DFT (r2SCAN) gives GeBr3Cl in Pmn2_1 a r2SCAN Eg w/o SOC of 3.53 eV.
DFT (r2SCAN) predicts that Na8Sb2Po in Immm has a r2SCAN Eg w/o SOC of 0.76 eV.
DFT (r2SCAN) gives C21H15F2NO in P2_1 a r2SCAN Eg w/o SOC of 3.13 eV.
DFT (r2SCAN) predicts that C4H10Cu2I2N2 in C2/c has a r2SCAN Eg w/o SOC of 2.59 eV.
DFT (r2SCAN) predicts that K3NbO(AsO4)2 in Pnma has a r2SCAN Eg w/o SOC of 3.83 eV.
DFT (r2SCAN) predicts that ordered AlSb0.125As0.875 in F-43m has a r2SCAN Eg w/o SOC of 1.38 eV.
DFT (r2SCAN) gives FrCl5 in C2/m a r2SCAN Eg w/o SOC of 2.52 eV.
DFT (r2SCAN) gives CsSH in I4/m a r2SCAN Eg w/o SOC of 3.85 eV.
DFT (r2SCAN) gives TaTl2RbBr8 in P2/m a r2SCAN Eg w/o SOC of 1.25 eV.
DFT (r2SCAN) gives PbTlIrH6 in P3m1 a r2SCAN Eg w/o SOC of 2.41 eV.
DFT (r2SCAN) gives ScCuSrSeS2 in Cmcm a r2SCAN Eg w/o SOC of 1.06 eV.
DFT (r2SCAN) gives ZnLiRbTe2 in I-4m2 a r2SCAN Eg w/o SOC of 2.12 eV.
DFT (r2SCAN) gives VInO4 in C2/m a r2SCAN Eg w/o SOC of 2.33 eV.
DFT (r2SCAN) predicts that SrTlLiF6 in P312 has a r2SCAN Eg w/o SOC of 4.36 eV.
DFT (r2SCAN) predicts that C21H13CdNO4 in P-1 has a r2SCAN Eg w/o SOC of 2.91 eV.
DFT (r2SCAN) gives Ag3KSe2 in C2/m a r2SCAN Eg w/o SOC of 0.31 eV. When it is measured, the optical gap is 1.0 eV (roughly, an indirect gap, at an unstated temperature, by UV–vis spectroscopy).
DFT (r2SCAN) predicts that Cu2CaF12 in P-4m2 has a r2SCAN Eg w/o SOC of 0.61 eV.
DFT (r2SCAN) predicts that Au3ScO6 in P-1 has a r2SCAN Eg w/o SOC of 1.28 eV.
DFT (r2SCAN) gives GaO in Imm2 a r2SCAN Eg w/o SOC of 2.09 eV.
DFT (r2SCAN) predicts that YLiO2 in Pnma has a r2SCAN Eg w/o SOC of 5.31 eV.
DFT (r2SCAN) gives C5H12MgN2O9 in P-1 a r2SCAN Eg w/o SOC of 2.98 eV.
DFT (r2SCAN) gives KHgF3 in Pm-3m a r2SCAN Eg w/o SOC of 1.08 eV.
DFT (r2SCAN) predicts that Sc4YLa3O12 in Pm has a r2SCAN Eg w/o SOC of 4.60 eV.
DFT (r2SCAN) gives MgCeLi2Se4 in P2/m a r2SCAN Eg w/o SOC of 0.91 eV.
DFT (r2SCAN) predicts that C8H17B10NO in P2_1 has a r2SCAN Eg w/o SOC of 4.20 eV.
DFT (r2SCAN) gives MoRb2O2F4 in Cmc2_1 a r2SCAN Eg w/o SOC of 4.01 eV.
DFT (r2SCAN) predicts that Ca2InTaO6 in C2/m has a r2SCAN Eg w/o SOC of 4.35 eV.
DFT (r2SCAN) predicts that ZrY3O6 in R-3 has a r2SCAN Eg w/o SOC of 0.19 eV.
DFT (r2SCAN) predicts that KAsOF4 in P2_1/c has a r2SCAN Eg w/o SOC of 5.00 eV.
DFT (r2SCAN) predicts that Mg2V2O7 in C2/m has a r2SCAN Eg w/o SOC of 2.86 eV.
DFT (r2SCAN) predicts that C11H13ClN2O2 in P2_1 has a r2SCAN Eg w/o SOC of 3.47 eV.
DFT (r2SCAN) gives KFr2SbBr6 in Fm-3m a r2SCAN Eg w/o SOC of 3.17 eV.